First-principles data

orthorhombic YGa2N3 (yttrium gallium nitride) (Immm)
functional: DFT-PBE
lowest optical phonon frequency at Γ (imaginary shown as negative): -258.8 cm⁻¹

Sc2AlN3 (I4/mmm), -1.2% biaxial strain in the (110) plane
functional: DFT-PBE
remark: doubtful
lowest optical phonon frequency at Γ (imaginary shown as negative): -78.28 cm⁻¹

tetragonal ordered NiZnSb0.5As0.5 (P4mm), uniaxial strain ε = -1.5% along [001]
functional: PET-OMat-S (machine-learned potential)
lowest optical phonon frequency at Γ (imaginary shown as negative): 83.18 cm⁻¹

rhombohedral sodium bismuth titanate (R3)
functional: DFT-PBEsol
lowest optical phonon frequency at Γ (imaginary shown as negative): 104.3 cm⁻¹
average ε∞: 6.741
long-wavelength refractive index n∞ averaged over polarisation directions: 2.596
signed birefringence (nε − nω): -0.210
measured: NaBiTi2O6 (alloy, R3c): refractive index 2.321 (film, transmission fringes)